DFT results

1. SrCoAsO<sub>6</sub> (space group #149), neutral cobalt self-interstitial, supercell of 27 atoms: r²SCAN+rVV10 net spin moment of the cell 3 μB, largest spin moment on one atom 0.762 μB
2. rock salt potassium bromide: GGA-PBEsol theoretical widest gap near the Fermi level 4.337 eV, theoretical gap between filled and empty levels 4.337 eV; vs expt.: band gap 7.4 eV
3. LuPd<sub>2</sub>Si<sub>2</sub> (space group #139), neutral palladium self-interstitial, supercell of 25 atoms: OFR2 density of states within about 0.4 eV of the Fermi level 0.444 states/eV per atom
4. Cd6Hg2PS7 (space group Cmm2), middle pair: r²SCAN interaction energy of the pair (negative for attraction) 0.007 eV
5. Sc<sub>2</sub>Co<sub>3</sub>Al (10-10) surface (space group #194), d<sub>slab</sub> = 13.0 Å: HSE theoretical band gap 0.00 eV
6. Ti<sub>3</sub>MoC<sub>3</sub> (space group #63): HSE12s density of states within about 0.4 eV of the Fermi level 0.258 states/eV per atom
7. NaLiSn2Br6 (space group R3), neutral Li-on-Sn antisite (site 1 of 2), 30-atom cell: LC-ωPBE (remark: doubtful) theoretical widest gap near the Fermi level 4.526 eV, net spin moment of the cell 1 μB, largest spin moment on one atom 0.282 μB
8. Zr<sub>2</sub>RuGa<sub>3</sub> (space group #194): r²SCAN density of states within about 0.4 eV of the Fermi level 0.657 states/eV per atom
9. Cu3TeS3F (space group R3m), Al substituting for Te, 1 in 4: GGA-PBEsol theoretical widest gap near the Fermi level 0.368 eV, theoretical gap between filled and empty levels 0.000 eV
10. Sr<sub>5</sub>O<sub>4</sub> (101) surface (space group #87), d<sub>slab</sub> = 8.8 Å: mTASK work function 2.41 eV
11. ordered In<sub>0.25</sub>Al<sub>0.75</sub>P (space group #115), lead dopant on an indium site, site fraction 1/4: r²SCAN substitution energy 1.88 eV
12. InAlTe<sub>3</sub> (010) surface (space group #9), d<sub>slab</sub> = 19.3 Å: TASK electron affinity 3.80 eV
13. Ca<sub>2</sub>Pt<sub>4</sub>AgGa<sub>3</sub> (space group #115): r²SCAN lattice constant a 4.104 Å, lattice constant c 11.22 Å
14. NiTe (nickel(II) telluride) (space group #87), (100) surface, d<sub>slab</sub> = 9.0 Å: r²SCAN density of states within about 0.2 eV of the Fermi level 0.585 states/eV per atom
15. Ni<sub>2</sub>InGa<sub>2</sub> (space group #164): r²SCAN density of states within about 0.2 eV of the Fermi level 0.300 states/eV per atom
16. ordered Ba<sub>0.75</sub>Ca<sub>0.25</sub>Se (space group #65): evGW0@r²SCAN theoretical widest gap near the Fermi level 3.141 eV, theoretical gap between filled and empty levels 3.141 eV
17. Ti<sub>3</sub>GeN (space group #63), neutral missing titanium atom (15-fold site), supercell of 30 atoms: r²SCAN+rVV10 density of states within about 0.4 eV of the Fermi level 0.578 states/eV per atom
18. BaMnCoP<sub>2</sub> (100) surface (space group #119), d<sub>slab</sub> = 7.6 Å: GGA-PBEsol theoretical band gap 0.00 eV
19. Rh<sub>4</sub>Zn<sub>3</sub>Sb (100) surface (space group #139), d<sub>slab</sub> = 10.8 Å: LDA work function 4.71 eV
20. RhCu<sub>2</sub>In (space group #123), germanium dopant on an indium site, site fraction 1/8: GGA-PBEsol density of states within about 0.4 eV of the Fermi level 0.287 states/eV per atom
21. tetragonal dichromium boride, sulfur dopant on a boron site, site fraction 1/8: r²SCAN density of states within about 0.4 eV of the Fermi level 0.782 states/eV per atom
22. CdInAsS (space group #160): r²SCAN formation energy -0.59 eV per atom
23. SrHgSn (space group #36), zirconium dopant on a strontium site, site fraction 1/8: r²SCAN+SOC density of states within about 0.4 eV of the Fermi level 0.336 states/eV per atom
24. Na2YAgI6 (space group R3), neutral Na vacancy (site 1 of 2), 30-atom cell: r²SCAN mean outward shift of the defect site's first shell of neighbours -0.091 Å, largest shift of a host atom 1.486 Å